Calculated properties

Sc₃Ni₄Zn₂ [C2/m, #12] was studied in DFT (PBEsol), where its volume equals 14.3 Å³/atom.
C₃H₆N₈O₆ [P1̄, #2] (pressurized to 2 GPa) was studied in rVV10 (remark: doubtful: the cell isn't fully relaxed), where its mean electron effective mass equals 6.30 m_e.
Within HSE06+D3, C₉H₈BrNO₂ [P1̄, #2] (pressurized to 4 GPa) is found to have a volume of 8.8 Å³/atom. Experimentally, C9H8BrNO2 (P-1) at ambient pressure has a volume of 11.08 Å³/atom (296 K, diffraction).
Within SevenNet-l3i5 (machine-learned potential), CaZn₃O₄ [Cm, #8] (ordering with P1 symmetry, 46% of pairs unlike) is found to have a volume of 13.6 Å³/atom.